First-principles data

Crystal & Space group & System & Functional & Remark & Average volume per atom [Å3/atom] & observed \\
\hline
ZrNb₇N₈ & Pmmm, No. 47 & - & DFT-PBEsol & - & 10.6 & - \\
ilmenite-type SnMnO3 & R-3 & - & SevenNet-l3i5 (machine-learned potential) & not the ground state & 12.6 & volume = 12.02 Å³/atom (diffraction) \\
10H-SiC & P3m1, No. 156 & +1% uniaxial deformation along [0001] & SevenNet-0 (machine-learned potential) & - & 10.6 & unstrained SiC (P3m1): volume = 10.34 Å³/atom (diffraction) \\
TaNb₃As₂P₂ & Pmm2, No. 25 & - & DFT-r2SCAN & - & 16.7 & - \\
NiAl₂ & P3̄m1, No. 164 & -2.4% uniaxial deformation along [0001] & PET-MAD-S 1.6 (machine-learned potential) & - & 13.3 & - \\
hexagonal CdTe & - & -0.5% (0001) biaxial strain & Stillinger-Weber (force field) & - & 33.8 & unstrained CdTe (F-43m): volume = 34.01 Å³/atom (diffraction) \\
Ti₂CN & R3̄m, No. 166 & - & DFT-PBEsol & - & 9.6 & - \\
RuCoPt₂Si₈ & P2/m, No. 10 & at p = 2.5 GPa & DFT-PBE & - & 14.9 & - \\
SnO₂ & P3₁21, No. 152 & - & DFT-PBE & - & 18.3 & SnO2 (P42/mnm): volume = 11.92 Å³/atom (diffraction) \\
CuInIr₄O₈ & F4̄3m, No. 216 & +2.4% uniaxial deformation along [110] & MACE-MPA-0 (machine-learned potential) & - & 12.4 & - \\
coesite (SiO2) & C2/c & - & PET-MAD-S 1.6 (machine-learned potential) & - & 11.4 & volume = 11.45 Å³/atom (diffraction) \\
Pt₅NiGe₂Si₂ & Cm, No. 8 & - & DFT (LDA) & - & 14.6 & - \\